* HfNbO4 (space group P-4m2): BLYP calculated band gap 0.0 eV
* SnSiGeO6 (space group P1): MACE-MPA-0 (machine-learned potential) average volume per atom 15 Å^3/atom
* α-quartz SiO2, (0001) biaxial strain, ε = +1.2%: DFT (PBE) calculated direct band gap 6.576 eV; vs observed: unstrained SiO2 (P42/mnm): optical gap = 8.75 eV (single crystal, 290 K, optical absorption threshold)
* Fe2CoNi (space group P4/mmm), +2% biaxial strain in the (001) plane, other dimensions held: EAM (force field) total energy per atom referenced to zero strain 9.032 meV atom⁻¹, mean in-plane stress σ_∥ (positive = tensile) 6.168 GPa
* CoCu2Al3 (space group Fmm2): PW91 density of electronic states g(E) within roughly 0.2 eV on either side of the Fermi level 0.488 states/eV per atom
* RuSbAs (space group Pmn21): DFT (PBE) largest As–ligand distance in the first coordination shell 2.719 angstrom
* Pt3Ir5Si4 (space group P3m1): r2SCAN meta-GGA (remark: doubtful: it includes the strain energy of another functional's geometry) E_form -0.5 eV/atom
* PbP (space group C2/m): rVV10 density ρ 7.090 g/cm³, mean nearest-neighbour distance 2.540 angstrom, length of lattice vector a 16.32 angstrom, unit cell dimension b 3.301 angstrom, lattice constant c 13.17 angstrom, β (conventional cell) 109.4 °
* PtS (space group P4_2/mmc), (100) biaxial strain, ε = +1%: GW (G₀W₀@PBE) calculated band gap 1.0 eV; vs observed: unstrained PtS (P42/mmc): optical gap = 0.8 eV (298 K)
* VSnSe4 (space group P-3m1), +1% uniaxial strain along [11-20]: PBE+D3(BJ) magnetization M 0.2 μB/atom
* SnGeS2, two-dimensional crystal: rev-vdW-DF2 ionization potential (IP) 5.0 eV
* Ge5Si3 (space group P3m1), (0001) biaxial strain, ε = +2.4%: r2SCAN meta-GGA length of lattice vector a 4.030 angstrom, lattice constant c 25.68 angstrom, density ρ 4.113 g/cm³, mean nearest-neighbour distance 2.421 angstrom, minimum distance from Si to its nearest neighbors 2.357 angstrom, largest Si–ligand distance in the first coordination shell 2.449 angstrom
* SbVO4 (space group I41md): PBE+U magnetization M 0.3 μB/atom
* PtSi (space group P213): r2SCAN meta-GGA density of electronic states g(E) within roughly 0.2 eV on either side of the Fermi level 0.175 states/eV per atom
* Sr2ScTaO6 (space group Pmm2): DFT (PBE) (remark: without LO-TO splitting) highest-frequency Γ mode without LO–TO splitting 773 cm^-1
* LiMgH2 (space group P4/mmm): LAK E_form 0.0 eV/atom
* C15 CaAl2 (space group Fd-3m), 1 GPa: LAK calculated band gap 0.0 eV
* BaSrHf2O6 (space group P4/mmm), in the unit cell of BaSrTi2O6: PET-OMAD-S (machine-learned potential) modulus of rigidity (Hill average) 134.9 GPa, VRH Young's modulus 352.4 GPa, elastic stiffness constant C11 613.3 GPa, elastic stiffness constant C12 150.0 GPa, elastic stiffness constant C13 146.2 GPa, elastic stiffness constant C33 621.2 GPa
* ZrMo3C2N2 (space group P-3m1), (11-20) biaxial strain, ε_∥ = +3%, ε_⊥ = 0: PET-OMAD-S (machine-learned potential) total energy per atom referenced to zero strain 41.42 meV atom⁻¹, mean in-plane stress σ_∥ (positive = tensile) 19.19 GPa
* KBa3Ru2O9 (space group P6_3/mmc): HSE06 hybrid DFT maximum spin magnetic moment on a single atom 1.239 μB
* BN (space group P-6m2): rev-vdW-DF2 effective mass of electrons 0.85 m_e
* BaSrZr2O6 (space group Cmmm): HSE06@PBE calculated direct band gap 5.285 eV
* body-centered cubic Nb, 8 GPa: DFT (PBE) average volume per atom 17 Å^3/atom; vs observed: Nb (Im-3m) at ambient pressure: volume = 18.07 Å³/atom (diffraction)
* Cs3CuO (space group P63/mmc), +0.5% uniaxial strain along [1-100]: DFT (PBEsol) length of lattice vector a 7.806 angstrom, lattice constant c 6.981 angstrom, density ρ 4.329 g/cm³, mean nearest-neighbour distance 2.987 angstrom, minimum distance from Cu to its nearest neighbors 3.882 angstrom, largest Cu–ligand distance in the first coordination shell 4.217 angstrom
* GaAlO3 (space group R-3c), in the unit cell of InAlO3: DFT (PBE) calculated band gap 2.0 eV; vs observed: GaAlO3 (alloy, R-3c): band gap = 6.45 eV (film, XPS energy-loss onset)
* MgAg2GeTe4 (space group I-4), -1.6% biaxial strain in the (001) plane: DFT (PBEsol) total energy per atom referenced to zero strain 2.160 meV atom⁻¹, mean in-plane stress σ_∥ (positive = tensile) -0.689 GPa
* Al13Os4 (space group C2/m), +0.75% uniaxial deformation along [100]: PET-OMat-S (machine-learned potential) total energy per atom referenced to zero strain 0.521 meV atom⁻¹, uniaxial stress (+ tensile, − compressive) 1.413 GPa
* In6AlBN2P6 (space group Imm2), +1.5% uniaxial deformation along [010]: DFT (PBE) average volume per atom 21 Å^3/atom
* Pb2ZrTiO6 (space group P4/mmm), 3 GPa: DFT (PBE) directionally averaged hole effective mass (harmonic mean) 0.408 m_e
* Ba2CoPd4Al4 (space group Cmce): DFT (PBE) magnetization M 0.0 μB/atom
* CuAlSiSe4 (space group Aem2): r2SCAN meta-GGA (remark: doubtful: it includes the strain energy of another functional's geometry) energy relative to the ordered I-4 structure 118.5 meV atom⁻¹
* VW3 (space group Cmmm), (001) biaxial strain, ε = -1%: WC density of electronic states g(E) within roughly 0.2 eV on either side of the Fermi level 0.460 states/eV per atom